1. Al4PtVTi2 in Pmmm, orthorhombic, at a pressure of 4 GPa: SevenNet-l3i5 (machine-learned potential) cell volume per atom 14.6 Å³/atom
2. Al2CuPt in P-3m1, trigonal: EAM (force field) cell volume per atom 16.7 Å³/atom
3. ordered GeTe0.75Se0.25 in Pm-3m, cubic: SevenNet-0 (machine-learned potential) cell volume per atom 26.2 Å³/atom
4. Bi2Te3 in R-3m: PBE+D3 cell volume per atom 34.5 Å³/atom [expt.: volume = 33.95 Å³/atom (diffraction)]
5. ordered Mg0.5Zn0.5O in P3m1, trigonal, -2% equibiaxial strain in (10-10): rigid-ion Morse (force field) cell volume per atom 11.7 Å³/atom
6. CdCl2 in R-3m, rhombohedral, -1.5% equibiaxial strain in (0001): LDA cell volume per atom 23.1 Å³/atom [expt.: unstrained CdCl2 (R-3m): volume = 24.94 Å³/atom (diffraction)]
7. ordered Cd0.5Zn0.5HF in Cmmm, orthorhombic, at a pressure of 15 GPa: SevenNet-0 (machine-learned potential) cell volume per atom 9.1 Å³/atom
8. TlSbTe2 in P4/mmm, tetragonal: PBEsol cell volume per atom 28.7 Å³/atom [expt.: TlSbTe2 (R-3m): volume = 32.93 Å³/atom (diffraction)]
9. ordered Sc0.6In0.4N in I4/mmm, tetragonal, +1.5% equibiaxial strain in (001): r²SCAN+D3(BJ) cell volume per atom 12.0 Å³/atom
10. HfZr2CN2 in P3m1, at 8 GPa: MACE-MPA-0 (machine-learned potential) cell volume per atom 11.9 Å³/atom
11. ordered Ge0.75Si0.25 in P-6m2, hexagonal, -1.5% strain applied along the [0001] axis: PBEsol cell volume per atom 21.9 Å³/atom
12. Ir3CaSrO8 in R3m, rhombohedral: MACE-MPA-0 (machine-learned potential) cell volume per atom 13.9 Å³/atom
13. Pt in Fm-3m, cubic: PBE cell volume per atom 15.6 Å³/atom [expt.: volume = 15.09 Å³/atom (diffraction)]
14. AlB4N4P in Cm, monoclinic, at a pressure of 2.5 GPa: rev-vdW-DF2 cell volume per atom 10.5 Å³/atom
15. T′-La2CuO4 in I4/mmm: WC cell volume per atom 14.1 Å³/atom [expt.: La2CuO4 (Cmce): volume = 13.63 Å³/atom (diffraction)]
16. Pb in Fd-3m, at 1.5 GPa: PBE cell volume per atom 40.4 Å³/atom [expt.: Pb (Fm-3m) at ambient pressure: volume = 30.33 Å³/atom (diffraction)]
17. BaGeF6 in R-3m: TPSS cell volume per atom 14.2 Å³/atom [expt.: volume = 13.63 Å³/atom (diffraction)]
18. α-PbF2 in Pnma, orthorhombic: PBE cell volume per atom 16.4 Å³/atom [expt.: volume = 16.01 Å³/atom (diffraction)]
19. Al2B2N3As in Pmm2, orthorhombic: PBE+D3(BJ) cell volume per atom 13.3 Å³/atom
20. CrFeO3 in R32, rhombohedral: PET-OMat-S (machine-learned potential) cell volume per atom 10.4 Å³/atom
21. SnCuBi2 in C2/m, monoclinic, at a pressure of 0.5 GPa: PBE cell volume per atom 26.5 Å³/atom
22. Sn8AuPd in C222, orthorhombic: PBEsol cell volume per atom 24.6 Å³/atom
23. Pb3HfZr2O9 in Cmmm: PBEsol cell volume per atom 14.1 Å³/atom
24. AuScSe2 in P3m1, +1.2% biaxial strain in the (11-20) plane: PBEsol cell volume per atom 24.9 Å³/atom